[BLYP] Rh2O3(II)-type In2O3: computed energy gap = 0.71 eV [observed: In2O3 (Ia-3): band gap 2.8 eV (indirect)]
[PBEsol] InAg3Au (space group No. 160), +0.75% isotropic strain within the (0001) plane (remark: doubtful): density of electronic states g(E) within roughly 0.2 eV on either side of the Fermi level = 0.322 states/eV per atom, total energy per atom referenced to zero strain = 0.729 meV/atom
[r²SCAN] 4H-ZnS (space group No. 186), +3% isotropic strain within the (0001) plane: direction-averaged hole mass mh (harmonic mean) = 0.440 m₀, total energy per atom referenced to zero strain = 16.87 meV/atom, mean biaxial stress (tension positive) = 4.459 GPa [observed: unstrained ZnS (phase not stated): hole mass 0.59 m_e]
[r²SCAN] AlB2-type VB2, -2% isotropic strain within the (0001) plane: average volume per atom = 7.5 Å^3/atom [observed: unstrained VB2 (P6/mmm): volume 7.82 Å³/atom (diffraction)]
[WC] Pb3C2Ge (space group P3m1): density of electronic states g(E) within roughly 0.4 eV on either side of the Fermi level = 0.228 states/eV per atom
[r²SCAN] RuMo7N8 (space group No. 164), -0.5% isotropic strain within the (0001) plane: density of electronic states g(E) within roughly 0.4 eV on either side of the Fermi level = 0.455 states/eV per atom
[r²SCAN] ReWTaP3 (space group No. 8): density of electronic states g(E) within roughly 0.2 eV on either side of the Fermi level = 0.375 states/eV per atom
[rVV10] ordered Sn0.625Ge0.375O (space group No. 8): enthalpy of formation = -1.35 eV/atom
[PBEsol] AlCuCoTi (space group No. 99): B0 = 160 GPa
[PBE] MgHgF4 (space group Cmmm), -0.8% biaxial strain in the (100) plane: softest optical mode frequency at q = 0 (negative if unstable) = 35.64 cm⁻¹, mean electronic dielectric constant ε∞ = 2.635
[MACE-MPA-0 (machine-learned potential)] wurtzite Si0.5Ge0.5 (space group No. 186), +2.4% isotropic strain within the (0001) plane: average volume per atom = 22.7 Å^3/atom
[r²SCAN] La2PbHfO6 (space group R-3): computed energy gap = 2.67 eV